Calculated properties

We ran DFT-PBEsol on trigonal Al<sub>2</sub>NP (P3m1, #156) and found that its bulk elastic modulus is 117 GPa. When tetragonal In<sub>4</sub>PSb<sub>3</sub> (P-4m2, #115) (lattice parameters set to In<sub>4</sub>AsSb<sub>3</sub> values) is calculated with DFT-PBEsol, the bulk elastic modulus is 42 GPa. We ran MACE-MPA-0 (machine-learned potential) on tetragonal Fe<sub>5</sub>CoPtNi (P4/mmm, #123) and found that its bulk elastic modulus is 170 GPa. We ran rev-vdW-DF2 on rhombohedral Ge<sub>2</sub>SSe (R-3m, #166) and found that its bulk elastic modulus is 63 GPa. When trigonal K<sub>2</sub>Mg<sub>2</sub>PSb (P3m1, #156) is calculated with DFT-PBE, the bulk elastic modulus is 21 GPa. We ran PET-OMat-S (machine-learned potential) on HfTiGeSi3 (C2) and found that its bulk elastic modulus is 128 GPa. When TiNiAl2 (Fm-3m) is calculated with DFT-PBEsol (remark: doubtful), the bulk elastic modulus is 132 GPa. When orthorhombic SiGe (I2<sub>1</sub>2<sub>1</sub>2<sub>1</sub>, #24) is calculated with GFN1-xTB (tight binding), the bulk elastic modulus is 78 GPa. When cubic HgY (Pm-3m, #221) is calculated with DFT (r2SCAN), the bulk elastic modulus is 74 GPa. We ran DFT (r2SCAN) on SrPbNb2O6 (P4/mmm) and found that its bulk elastic modulus is 192 GPa. We ran MACE-MPA-0 (machine-learned potential) on orthorhombic RuTiV<sub>2</sub>O<sub>8</sub> (Imm2, #44) and found that its bulk elastic modulus is 201 GPa. We ran SevenNet-l3i5 (machine-learned potential) on orthorhombic VWCN (Pmm2, #25) and found that its bulk elastic modulus is 367 GPa. We ran DFT (r2SCAN) on cubic Zr<sub>3</sub>InN<sub>4</sub> (Pm-3m, #221) and found that its bulk elastic modulus is 224 GPa. We ran rigid-ion Morse (force field) on Li8GeO6 (R-3) and found that its bulk elastic modulus is 143 GPa. We ran MACE-MPA-0 (machine-learned potential) on B1 InN and found that its bulk elastic modulus is 171 GPa. Experiment gives InN (Fm-3m) a bulk modulus of 170 GPa. When orthorhombic Ru<sub>3</sub>Rh<sub>2</sub>NiAl<sub>6</sub> (Immm, #71) is calculated with SevenNet-l3i5 (machine-learned potential), the bulk elastic modulus is 206 GPa. We ran PET-OMat-S (machine-learned potential) on trigonal MnCdZn<sub>2</sub>O<sub>4</sub> (P3m1, #156) and found that its bulk elastic modulus is 108 GPa. We ran DFT-PBEsol on tetragonal Ag<sub>2</sub>InGaS<sub>4</sub> (I-4, #82) and found that its bulk elastic modulus is 68 GPa. When delta′-NbN (P6<sub>3</sub>/mmc, #194) is calculated with DFT (r2SCAN), the bulk elastic modulus is 334 GPa. When NbN (hexagonal epsilon-NbN, P63/mmc) is measured, the bulk modulus is 373.3 GPa (ceramic, 300 K, ultrasonic interferometry). We ran PET-OMat-S (machine-learned potential) on rocksalt PbS and found that its bulk elastic modulus is 49 GPa. When PbS (Fm-3m) is measured, the bulk modulus is 58.6 GPa (galena, 298 K, adiabatic, from single-crystal constants). We ran PET-OMat-S (machine-learned potential) on monoclinic HfZrSn<sub>2</sub>O<sub>8</sub> (Pm, #6) and found that its bulk elastic modulus is 35 GPa. We ran DFT-PBEsol on ZnTiO3 (C2/m) and found that its bulk elastic modulus is 126 GPa. We ran EAM (force field) on orthorhombic Fe<sub>2</sub>Co<sub>3</sub>Pt (Cmmm, #65) and found that its bulk elastic modulus is 226 GPa. We ran Stillinger-Weber (force field) on 2H-ZnS and found that its bulk elastic modulus is 80 GPa. When it is measured, the bulk modulus is 80 GPa (energy-dispersive x-ray diffraction in a diamond anvil cell).